Q: What does hybrid DFT (HSE06) give for Cs2KRbAu2P2 (Pm, #6) (external pressure of 4 GPa)?
A: The minimum optical phonon frequency ω_min at the Γ point (imaginary modes negative) is 46.69 cm^-1.

Q: What does MACE-MPA-0 (machine-learned potential) give for NaInI4 (sodium indium iodide) (I-4, #82)?
A: The formation energy per atom is -0.94 eV per atom.

Measurements on TiO2 (P42/mnm) find a volume of 10.38 Å³/atom (diffraction).
Q: What does DFT (r2SCAN) give for TiO2 (titanium oxide) (P3221, #154)?
A: The volume per atom is 19.8 A^3/atom.

Q: What does DFT (PBEsol) give for NbRuB (niobium ruthenium boride) (P-62m, #189) (remark: without LO-TO splitting)?
A: The highest phonon wavenumber at q = 0 (without LO–TO splitting) is 593 cm^-1.

Q: What does Stillinger-Weber (force field) give for ordered HgS0.5Te0.5 (P3m1, #156) (remark: without LO-TO splitting)?
A: The highest phonon wavenumber at q = 0 (without LO–TO splitting) is 330 cm^-1.

Q: What does DFT (PBEsol) give for ScAsSSe3 (P1, #1)?
A: The ρ_calc is 4.326 g cm⁻³, the mean NN distance is 2.316 Å, the a-axis lattice constant is 5.511 Å, the b is 5.655 Å, the lattice parameter c is 6.041 Å and the mean distance d_avg of the 4 nearest atoms from the Sc site is 2.653 Å.

Q: What does DFT (PBEsol) give for Pb2CdSnTe4 (R-3m)?
A: The volume per atom is 31.1 A^3/atom.

Task: estimate the hybrid DFT (HSE06) result for the Hf-Sc-Ta-Ga compound HfSc3Ta4Ga4 (I4mm, #107) (-4.5% uniaxial strain parallel to [100]).
Answer: volume per atom 18.7 A^3/atom

Task: estimate the DFT (PBEsol) result for RbLi2InBr6 (rubidium lithium indium bromide) (R-3, #148).
Answer: elastic constant C33 19.48 GPa, elastic constant C44 4.49 GPa, highest Gamma-point phonon wavenumber of the calculated cell 280.9 cm^-1, Poisson's ratio (Hill) 0.276, longitudinal sound speed in the polycrystalline material 2.509 km/s and isotropic aggregate VS 1.396 km/s

Q: What does AM05 give for AgCuCdSiS4 (I-4, #82) (remark: doubtful: it includes the strain energy of another functional's geometry)?
A: The formation energy per atom is -0.44 eV per atom.

Task: estimate the DFT (r2SCAN) result for RbNaGe2H6 (Pm, #6) (using the KNaGe2H6 cell parameters).
Answer: theoretical min. direct gap 2.558 eV

Task: estimate the BEEF-vdW result for the Y-Pd-Al compound YPd3Al2 (P6/mmm, #191).
Answer: volume per atom 18.0 A^3/atom

Q: What does DFT (r2SCAN) give for Sr4Cd4SiGe3 (I4mm) (on the lattice of Ca4Cd4SiGe3)?
A: The density of states within about 0.4 eV of the Fermi energy is 0.198 states/eV per atom.

Task: estimate the DFT (PBEsol) result for SrThBr6 (strontium thorium bromide) (R-3, #148) ((0001) biaxial strain, ε = +2%).
Answer: volume per atom 37.4 A^3/atom

Task: estimate the PET-MAD-S 1.6 (machine-learned potential) result for MgZn3Se3Te (R3m, #160).
Answer: elastic constant C44 20.33 GPa, Poisson's ratio (Hill) 0.300, longitudinal sound speed in the polycrystalline material 4.193 km/s, isotropic aggregate VS 2.241 km/s and Debye temperature from elastic constants 254.6 K

Task: estimate the DFT (LDA) result for Sn (Fmmm, #69).
Answer: density of states within about 0.4 eV of the Fermi energy 0.522 states/eV per atom, highest Gamma-point phonon wavenumber of the calculated cell 98.35 cm^-1, Drude plasma energy ħω_p averaged over directions 11.43 eV and direction-averaged ρλ 6.051 10⁻¹⁶ Ω m²

Q: What does DFT (r2SCAN) give for MgHg4Se4Te (I-4m2, #119) ((001) biaxial strain, ε = +1.2%)?
A: The a-axis lattice constant is 4.476 Å, the lattice parameter c is 30.10 Å, the ρ_calc is 6.996 g cm⁻³, the mean NN distance is 2.677 Å, the smallest first-neighbour distance of selenium is 2.596 Å and the longest Se bond length in the first coordination shell is 2.697 Å.

Task: estimate the r2SCAN+D3(BJ) result for ordered Zr0.25Ti0.75Te2 (R-3m, #166) (remark: doubtful).
Answer: density of states within about 0.4 eV of the Fermi energy 0.388 states/eV per atom

Q: What does HSE03 give for the Pt-Co compound PtCo2 (Cmcm, #63)?
A: The theoretical energy band gap is 0.00 eV.

Measurements on unstrained CdS (hexagonal, P63mc) find a = 4.135, c = 6.749 Å and a density of 4.83 g/cm³ (293 K).
Q: What does DFT (r2SCAN) give for wurtzite CdS (+1% uniaxial strain parallel to [0001])?
A: The a-axis lattice constant is 4.154 Å, the lattice parameter c is 6.841 Å, the ρ_calc is 4.693 g cm⁻³, the mean NN distance is 2.549 Å, the smallest first-neighbour distance of sulfur is 2.549 Å and the longest S bond length in the first coordination shell is 2.557 Å.

Task: estimate the DFT (PBEsol) result for Sn3Si7 (R3m) (on the lattice of Ge3Si7).
Answer: theoretical energy band gap 0.00 eV

Q: What does HISS give for SrCu2SiS4 (I-42m) (+2.4% biaxial strain in the (001) plane) (remark: without LO-TO splitting)?
A: The highest phonon wavenumber at q = 0 (without LO–TO splitting) is 540 cm^-1.

Q: What does hybrid DFT (HSE06) give for BaSrWMoO8 (I-4, #82)?
A: The theoretical energy band gap is 5.77 eV.

Q: What does DFT (r2SCAN) give for LaZrCo2Si2 (lanthanum zirconium cobalt silicide) (P-3m1, #164) (-3% biaxial strain in (0001), no Poisson relaxation)?
A: The density of states within about 0.2 eV of the Fermi energy is 0.789 states/eV per atom, the ΔE vs. the undeformed cell is 30.80 meV per atom and the mean in-plane stress σ∥ (positive = tensile) is -9.739 GPa.